DFT results

## Ru₄SiGe (P6̄m2, no. 187)
MACE-MPA-0 (machine-learned potential) results
elastic constant C11: 347.4 GPa
elastic constant C12: 366.9 GPa
elastic constant C13: 194.4 GPa
elastic constant C33: 359.4 GPa
elastic constant C44: 25.95 GPa

## Ni3As4O14 (P-1)
PBE+U results
formation energy from the elements: -1.43 eV atom⁻¹

## Li₄Cl₃Br (C2/m, no. 12), under biaxial strain of +1.2% in the (010) plane
DFT (r2SCAN) results
remark: doubtful
hole eff. mass (directional harmonic avg.): 1.034 m_e

## TiWAl₆ (P4/mmm, no. 123), under biaxial strain of -2.4% in the (001) plane
DFT (r2SCAN) results
remark: without LO-TO splitting
ω_max(Γ): 418 cm-1

## Cs2CrCl4 (I4/mmm)
SevenNet-l3i5 (machine-learned potential) results
formation energy from the elements: -1.63 eV atom⁻¹

## α-titanium (P6₃/mmc, no. 194), -2.4% biaxial (0001) strain at constant perpendicular cell length
GFN1-xTB (tight binding) results
remark: without LO-TO splitting
ω_max(Γ): 318 cm-1

## Cd₂Zn₃S₄Se (R3m, no. 160)
PET-MAD-S 1.6+D3(BJ) (machine-learned potential) results
cell volume per atom: 22.1 Å^3/atom

## CoPt₂NiAl₄ (Amm2, no. 38), under biaxial strain of +4.5% in the (001) plane
DFT (PBEsol) results
cell length a: 4.459 Å
b-axis lattice constant: 5.867 Å
unit-cell edge length c: 8.339 Å
mass per unit volume: 9.374 g/cc
mean distance to the closest neighbouring atom: 2.499 Å
shortest Al–neighbor distance in the first coordination shell: 2.474 Å

## TaNbCN (P4/mmm, no. 123)
DFT (r2SCAN) results
DOS near E_F (about ±0.2 eV): 0.393 states/eV per atom
Fermi-surface average of v_F: 8.574 10⁵ m/s

## double perovskite Ba₂NiMoO₆
DFT (r2SCAN) results
largest atomic spin magnetic moment: 1.680 Bohr magnetons
expt.: ordered moment = 2.04 μB (for Ni, neutron powder diffraction)

## PbHfO2S (P4/mmm), at 3 GPa
SevenNet-l3i5 (machine-learned potential) results
Hill shear modulus: 61.85 GPa
Hill-averaged Young's modulus: 159.7 GPa
elastic constant C11: 337.6 GPa
elastic constant C12: 110.0 GPa
elastic constant C13: 43.73 GPa
elastic constant C33: 168.8 GPa

## PbSrTi₂O₆ (P4mm, no. 99)
DFT (PBE) results
remark: doubtful
CBM effective mass: 0.66 m_e

## cubic perovskite BaMoO3 (Pm-3m), +1% biaxial strain in the (110) plane
vdW-DF-C09 results
remark: doubtful: the k-mesh, or the interpolation on it, may be too coarse
DOS near E_F (about ±0.2 eV): 0.383 states/eV per atom

## Hf2CN (R-3m), +1.5% uniaxial strain along [0001]
revPBE results
DOS near E_F (about ±0.2 eV): 0.226 states/eV per atom

## LiNa₂CuSe₂ (P6̄m2, no. 187), under biaxial strain of +0.5% in the (0001) plane
DFT (PBEsol) results
lowest ω_opt(Γ) (< 0 if imaginary): 64.03 cm-1

## Ba₂CoS₂Br₂ (I4/mmm, no. 139), spin-unpolarized
DFT (PBE) results
remark: doubtful
DOS near E_F (about ±0.4 eV): 0.828 states/eV per atom

## In₂SeS (P6̄m2, no. 187)
PBE+D3 results
CBM effective mass: 0.08 m_e

## InNbS₄ (P6̄m2, no. 187), under uniaxial strain of +3% in the [112̄0] direction, other dimensions fixed
optB86b-vdW results
DOS near E_F (about ±0.2 eV): 1.074 states/eV per atom

## Ni3Cu5In4 (P63/mmc)
DFT (PBE) results
cell volume per atom: 14.8 Å^3/atom

## BaAl₂RuO₆ (P2₁/m, no. 11)
DFT (PBE) results
calculated electronic band gap: 0.00 eV

## PdAu₂Cu₃Sn₂ (Pm, no. 6)
DFT (LDA) results
DOS near E_F (about ±0.2 eV): 0.290 states/eV per atom

## PtCu (P4mm), -1.5% uniaxial strain along [100]
PET-OMAD-S (machine-learned potential) results
cell volume per atom: 13.2 Å^3/atom

## Fe₃CoNi₃ (Imm2, no. 44)
DFT (LDA) results
calculated electronic band gap: 0.00 eV

## IrCu (C2/m, no. 12)
SevenNet-l3i5 (machine-learned potential) results
cell volume per atom: 14.2 Å^3/atom

## Mo₂S₃Se (P3m1, no. 156), +1% [11̄00] uniaxial strain
MACE-MPA-0+D3(BJ) (machine-learned potential) results
E(ε) − E(0): 1.420 meV per atom
uniaxial normal stress (compression negative): 2.484 GPa

## Sc₄InN₅ (R3̄m, no. 166), under biaxial strain of +1.5% in the (0001) plane
DFT (PBEsol) results
E(ε) − E(0): 7.152 meV per atom
mean in-plane stress σ_∥ (positive = tensile): 6.728 GPa

## SrCaRu2O6 (Imm2)
DFT (PBEsol) results
formation energy from the elements: -1.87 eV atom⁻¹

## sodium yttrium bromide (Fm3̄m, no. 225)
HSE06@PBE results
calculated electronic band gap: 4.15 eV

## PbSi₅C₆ (P31m, no. 157)
DFT (PBEsol) results
hole eff. mass (directional harmonic avg.): 0.647 m_e
Hill shear modulus: 155.2 GPa
Hill-averaged Young's modulus: 369.3 GPa
elastic constant C11: 427.5 GPa
elastic constant C12: 102.8 GPa

## Ge₅C₃ (P4̄3m, no. 215)
PET-OMat-S (machine-learned potential) results
Hill shear modulus: 88.90 GPa
Hill-averaged Young's modulus: 215.7 GPa
elastic constant C11: 215.3 GPa
elastic constant C12: 80.15 GPa
elastic constant C44: 106.8 GPa

## Co₂Ni₃Si₁₀ (R3̄m, no. 166), under biaxial strain of +0.8% in the (0001) plane
GFN1-xTB (tight binding) results
cell volume per atom: 14.5 Å^3/atom

## bcc arsenic
DFT (r2SCAN) results
remark: doubtful: it includes the strain energy of another functional's geometry
E − E(Pm3̄m): 468.2 meV per atom